DFT results

formula  space group  measured  functional  formation energy [eV atom⁻¹]
CsCl-type VRu  -  -  DFT (LDA)  -0.19
Zr₂ZnAl₃  R-3m, #166  -  DFT-r2SCAN  -0.59
SbB3P2As2  P3m1  -  DFT (LDA)  -0.12
TiCu  Cmmm, #65  TiCu (P4/nmm): formation enthalpy -19.2 kJ/mol (powder, high-temperature calorimetry)  PET-OMat-S (machine-learned potential)  -0.06